{"formula": "Al2O7Sn2", "sg": "C2/c", "xc": "HSE06 hybrid DFT", "calculated least direct gap [eV]": 3.99, "calculated band gap with spin-orbit coupling [eV]": 4.00}
{"formula": "ordered In0.75Al0.25P", "sg": "I-42m", "xc": "HSEsol", "calculated least direct gap [eV]": 2.05, "calculated band gap with spin-orbit coupling [eV]": 2.01, "density [g/cm³]": 4.34, "energy above competing phases [meV/atom]": 3, "lab value": "In0.75Al0.25P (alloy, P63mc): band gap 2.05 eV (nanostructure, 300 K, cathodoluminescence)"}
{"formula": "cuprite (dicopper oxide)", "xc": "HSE06 hybrid DFT", "calculated least direct gap [eV]": 1.96, "density [g/cm³]": 6.05, "energy above competing phases [meV/atom]": -13, "lab value": "band gap 2.0 eV (0 K), density 6 g/cm³ (293 to 298 K)"}
{"formula": "ordered Mg0.4Cd0.6Se", "sg": "Cmc2_1", "xc": "r2SCAN meta-GGA", "calculated least direct gap [eV]": 1.87}
{"formula": "MgNiO4Si olivine", "xc": "r²SCAN+U", "calculated least direct gap [eV]": 4.47}
{"formula": "matlockite-type barium fluoride chloride", "xc": "HSE06 hybrid DFT", "calculated least direct gap [eV]": 6.80}
{"formula": "AgCuHgGeTe4", "sg": "I-4", "xc": "HSE06 hybrid DFT", "calculated least direct gap [eV]": 0.49}
{"formula": "AgAl2CuTe4", "sg": "I-4", "xc": "r2SCAN meta-GGA", "calculated least direct gap [eV]": 1.56}
{"formula": "AlCdSbTe", "sg": "Pmn2_1", "xc": "HSE06 hybrid DFT", "calculated least direct gap [eV]": 1.75, "calculated band gap with spin-orbit coupling [eV]": 1.52, "density [g/cm³]": 5.04, "energy above competing phases [meV/atom]": 11}
{"formula": "CaNaO6WY", "sg": "P2_1", "xc": "HSE06 hybrid DFT", "calculated least direct gap [eV]": 5.08}
{"formula": "ordered MoTe0.5Se1.5", "sg": "P3m1", "xc": "HSE06+D3", "calculated least direct gap [eV]": 1.60, "density [g/cm³]": 7.78, "energy above competing phases [meV/atom]": 20, "lab value": "MoTe0.5Se1.5 (alloy, P63/mmc): optical gap 1.42 eV (1 layer, photoluminescence peak)"}
{"formula": "CA6", "sg": "P6_3mc", "xc": "HSE06 hybrid DFT", "calculated least direct gap [eV]": 6.39}